Calculated properties

Crystal  Symmetry  Case  expt.  Theory  Remark  Result
NaHoS2  R-3m  -  -  GGA-PBEsol  not the ground state  maximum site-projected spin moment 3.820 μB
americium oxybromide (AmOBr)  -  2D slab, under an in-plane biaxial strain of +1.5%  -  GGA-PBEsol  -  maximum site-projected spin moment 5.322 μB; E_strained − E_unstrained 3.280 meV atom⁻¹; mean in-plane stress (σxx + σyy)/2 (negative in compression) 1.385 N/m
rhombohedral SbTiO3  R3m  -  -  vdW-DF-cx+U+SOC  -  maximum site-projected spin moment 0.903 μB; maximum on-site orbital magnetic moment (absolute value) 0.001 μB
rhombohedral cesium hexafluoroosmate(V) (CsOsF6)  R-3m  ε_[1-100] = +0.5%, uniaxial  -  HSE  -  maximum site-projected spin moment 2.353 μB; E_strained − E_unstrained -0.069 meV atom⁻¹; stress along the uniaxial loading direction (positive for tension) 0.107 GPa
tetragonal dibarium ferrite (Ba2Fe2O5)  P4/mmm  AFM ↑↑↓↓  BaFeO2.5 (monoclinic vacancy-ordered perovskite, P21/c): ordered moment 4.2 μB (for Fe, 300 K, neutron powder diffraction)  r²SCAN  -  maximum site-projected spin moment 3.658 μB
CsNpCuS3  Cmcm  +3% uniaxial strain along [010]  -  HISS  -  maximum site-projected spin moment 2.898 μB
monoclinic CrMn2I6  C2/m  +1% (001) biaxial strain  -  PBEsol+SOC  -  maximum site-projected spin moment 4.360 μB; maximum on-site orbital magnetic moment (absolute value) 0.060 μB
UNCl  P4/nmm  -  -  PBEsol+SOC  -  maximum site-projected spin moment 1.464 μB; maximum on-site orbital magnetic moment (absolute value) 1.568 μB